r2SCAN run on Sc4Co7Ge6 (Im-3m) finished: atomic volume = 13.9 Å³ per atom
PET-OMat-S (machine-learned potential) run on Si₇Ge₃Sn₄ (Imm2, no. 44), uniaxial ε_[010] = +1.5%, ε⊥ = 0 finished: elastic strain energy = 1.998 meV per atom, uniaxial stress (tension positive) = 1.668 GPa
r2SCAN run on Ta₂O₅ (Cmmm, no. 65) (remark: doubtful: it includes the strain energy of another functional's geometry) finished: E − E(I4/mmm) = -162.1 meV per atom
GW (G0W0 from PBE) run on Al3AsSb2 (P3m1), -1% biaxial strain in the (10-10) plane finished: calculated VBM–CBM gap = 1.09 eV
PW91 run on In₂SbCl (R3̄m, no. 166) finished: calculated VBM–CBM gap = 0.00 eV
PET-OMAD-S (machine-learned potential) run on Ge2Sn (P-3m1) (remark: without LO-TO splitting) finished: highest Γ-point phonon frequency = 253 1/cm
HSE06+D3(BJ) run on In₃P₂Sb (F222, no. 22) finished: calculated VBM–CBM gap = 0.69 eV
HSE03 run on Ag2BiO3 (Pc), +2.25% shear strain between [100] and [010] finished: calculated VBM–CBM gap = 1.44 eV; vs observed: Ag2BiO3 (Pnn2): optical gap = 1.25 eV (roughly, at an unstated temperature, by spectroscopic ellipsometry, on a polycrystal)
PBE run on CsCl-type CoAl finished: near-Fermi-level density of states (DOS, window half-width ≈ 0.2 eV) = 0.429 states/eV per atom
MACE-MPA-0 (machine-learned potential) run on Cd₄Sb₂O (I4/mmm, no. 139) finished: atomic volume = 23.0 Å³ per atom
r2SCAN+rVV10 run on MnP-type FeAs (Pnma, no. 62) finished: near-Fermi-level density of states (DOS, window half-width ≈ 0.4 eV) = 0.253 states/eV per atom, maximum local spin moment = 1.933 μ_B; vs observed: ordered moment = 0.5 μB (MnP type, for Fe, double-helical magnetic order)
WC run on ZnTiO₃ (Pm3̄m, no. 221), under 3 GPa (remark: doubtful) finished: near-Fermi-level density of states (DOS, window half-width ≈ 0.2 eV) = 0.120 states/eV per atom
rigid-ion Morse (force field) run on rutile SnO₂ (P4₂/mnm, no. 136), uniaxial strain ε = -1.5% along [001] (remark: without LO-TO splitting) finished: highest Γ-point phonon frequency = 861 1/cm; vs observed: unstrained SnO2 (rutile, P42/mnm): highest zone-centre phonon = 776 cm⁻¹ (single crystal, B2g, Raman)
PBE run on BaAl₂ZrO₆ (R32, no. 155), under 8 GPa finished: cell parameter a = 5.331 Å, c lattice constant = 13.06 Å, mass per unit volume = 5.869 g/cm^3, average nearest-neighbor distance = 1.989 Å, minimum distance from Ba to its nearest neighbors = 2.486 Å, first-shell Ba bond distance (max.) = 2.845 Å
PBEsol run on PtNiAgCu₅ (Pmm2, no. 25), uniaxial ε_[001] = +1.5%, ε⊥ = 0 finished: average nearest-neighbor distance = 2.534 Å, minimum distance from Ag to its nearest neighbors = 2.591 Å, first-shell Ag bond distance (max.) = 2.764 Å
r2SCAN run on BiScO3 (Pm-3m), on the lattice of BiRuO3 finished: calculated VBM–CBM gap = 1.38 eV
PBE run on Tm₄Ni₂InGe₄ (C2/m, no. 12) finished: cell parameter a = 15.34 Å, lattice parameter b = 4.201 Å, c lattice constant = 6.974 Å, lattice parameter β (conventional cell) = 108.6 deg
r2SCAN run on CdZnTe2 (Pmn21), +2% biaxial strain in the (001) plane finished: first-shell Zn bond distance (max.) = 2.721 Å, ε⊥ (normal to the (001) plane) = -1.272 %
GFN1-xTB (tight binding) run on Ga₅NP₃As (Imm2, no. 44) finished: Debye temperature (elastic) = 357.5 K
GFN1-xTB (tight binding) run on ordered Al₀.₂Ga₀.₈P₀.₂As₀.₈ (Cm, no. 8) finished: Debye temperature (elastic) = 298.0 K
LDA run on ordered Sn₀.₂₅Si₀.₇₅ (R3̄m, no. 166) finished: calculated VBM–CBM gap = 0.00 eV
r2SCAN run on LaCu₂Si₂ (I4/mmm, no. 139), uniaxial strain ε = +3% along [110] finished: atomic volume = 17.2 Å³ per atom
r2SCAN run on LaHO₂ (P2₁/m, no. 11), -4.5% biaxial (001) strain at constant perpendicular cell length finished: orientationally averaged effective hole mass (harmonic average) = 3.167 m_0, elastic strain energy = 40.30 meV per atom, average in-plane stress (tensile positive) = -11.34 GPa
PBEsol run on In₂GaPAs₂ (P3m1, no. 156), uniaxial strain ε = +3% along [0001] finished: min. optical phonon freq. at Γ (imag. as negative) = 45.77 1/cm
PET-OMat-S (machine-learned potential) run on wurtzite CdSe (P63mc), +1% uniaxial strain along [0001] finished: elastic strain energy = 0.545 meV per atom, uniaxial stress (tension positive) = 0.577 GPa
PBEsol run on Sn3Ge (C2/c) finished: minimum distance from Ge to its nearest neighbors = 2.677 Å, first-shell Ge bond distance (max.) = 3.126 Å
PBEsol run on HfTi₂Se₆, nanosheet finished: near-Fermi-level density of states (DOS, window half-width ≈ 0.2 eV) = 0.235 states/eV per atom, average in-plane Young's modulus of the sheet = 61.95 N/m
GFN1-xTB (tight binding) run on GaN (P63/mmc) finished: bulk modulus B = 90 GPa; vs observed: GaN (wurtzite, P63mc): bulk modulus = 195 GPa
PBE+D3(BJ) run on InBAsSb (R3m, no. 160) (remark: without LO-TO splitting) finished: highest Γ-point phonon frequency = 599 1/cm
PBEsol run on B1 InN finished: atomic volume = 12.6 Å³ per atom; vs observed: InN (P63mc): volume = 15.39 Å³/atom (diffraction)
PBEsol run on Li₂NiAlO₄ (C2/m, no. 12), (001) in-plane biaxial strain of -3% finished: net spin moment = 0.12 μB per atom
PBE+D3 run on PbAlS2F (P4/mmm), +6.75% shear strain between [001] and [100] (remark: doubtful; without LO-TO splitting) finished: highest Γ-point phonon frequency = 406 1/cm